DFT results

IrCo₂(0 0 1) (space group C2/c), 10.4 Å film by PBE -> density of states within about 0.2 eV of the Fermi level 1.304 states/eV per atom, spin polarisation near the Fermi level -13.86 %, largest spin moment on one atom 1.786 μB
W₂MoN₃ (space group Pmn2₁) by PBE -> energy of formation -0.18 eV/atom
Cd₄S₃Se (space group P3m1), neutral point defect Cuᵢ, 32-atom cell, from the pure elements by PBE (remark: doubtful: it includes the strain energy of another functional's geometry) -> defect formation energy 2.00 eV
Sn₃Si₂GeC₆ (space group Cm) by PET-OMAD-S (machine-learned potential) -> energy of formation 0.48 eV/atom
ScNiSi (space group Pnma) by PBE -> energy of formation -0.89 eV/atom
Ti₃MoSi₂C₆ (space group C2) by r2SCAN (remark: doubtful: the average over energy may be far from the value at the Fermi level itself, and can even change the other way) -> density of states within about 0.4 eV of the Fermi level 0.434 states/eV per atom
Ge₃SnSi₂N₈ (space group Pm) by PBE+D2 (remark: doubtful: it includes the strain energy of another functional's geometry) -> energy of mixing from Ge3Si3N8 and Ge3Sn3N8 in the Pm structure 31.77 meV/atom
W₃GeSi₅(0 1 0) (space group Imm2), 9.8 Å film by PBE -> surface energy 2.71 J/m2
TiMoFe₂ (space group P4/mmm) by PBE -> volume 13.3 Å³/atom
beta-zinc pyrovanadate(1 1 0), 10.1 Å film by r2SCAN -> surface energy 0.50 J/m2
Sc₂SeTe₂ (space group R-3m), free-standing 2D crystal, 1 layer by SevenNet-0 (machine-learned potential) (remark: doubtful: it includes the strain energy of another functional's geometry) -> energy of formation -1.41 eV/atom
Zr₃Ti₂N₅ (space group C2/m) by PBE -> shortest distance between two atoms 2.159 Å
InGa3Al2As6 (space group P3m1), Ge substituting for Ga (site 1 of 3), 1 in 12 by PBE -> lattice constant a 4.136 Å, lattice constant c 20.16 Å, mean distance from the doped site to its 4 nearest neighbours 2.547 Å, change in volume per atom 0.767 %
NbGeCSi(11-20) (space group P3m1), 3.7 Å film by PBEsol (remark: doubtful) -> density of states within about 0.2 eV of the Fermi level 0.583 states/eV per atom
Pd3Cu3In2 (space group Pmm2), Au substituting for Cu (site 3 of 3), 16.7% Au by r2SCAN+rVV10 -> density of states within about 0.4 eV of the Fermi level 0.306 states/eV per atom
rock-salt calcium telluride(1 1 0) (space group Fm-3m), 15.6 Å film by HSE06 -> electron affinity 2.59 eV; vs experiment: CaTe (Fm-3m): electron affinity = 3.53 eV (temperature dependence of conductivity and thermionic emission)
TaMoC₂ (space group Imm2) by vdW-DF2 (remark: doubtful: it includes the strain energy of another functional's geometry) -> energy of formation -0.16 eV/atom
Sc₂InGaN₄ (space group P2₁/m) by PBEsol -> shortest distance between two atoms 2.141 Å
hcp Cu (space group P63/mmc) by PBE -> density of states within about 0.2 eV of the Fermi level 0.331 states/eV per atom, mean Fermi velocity 9.710 10⁵ m/s
MgGeN₂ (magnesium germanium nitride) (space group P3m1), neutral point defect Vac_N (next to 3 Ge and 1 Mg), under +2% of biaxial strain in the (0001) plane (on the ordered crystal's own axes), 36-atom cell by PBE (remark: doubtful) -> net spin moment of the cell 0.119 μB, largest spin moment on one atom 0.016 μB
Zr₄Se₅S₃ (space group P1) by GFN1-xTB (tight binding) -> volume 22.2 Å³/atom
SnSi4C5 (space group R3m), B substituting for C (site 3 of 5), 1 in 20 by LDA -> calculated widest gap near the Fermi level 1.176 eV, calculated gap between filled and empty levels 0.000 eV
Y4P2S3 (space group P-6m2), Cl substituting for S, 1 in 9 by LDA -> substitution energy -0.12 eV
SnS₂ (tin disulfide) (space group Fd-3m), (0 0 1) face, 5.3 Å film by PW91 -> ionization energy 5.99 eV; vs experiment: SnS2 (2H polytype, hexagonal layered, P-3m1): ionisation energy = 6.44 eV (single crystal, (001) face, 300 K, XPS valence band and secondary electron cut-off)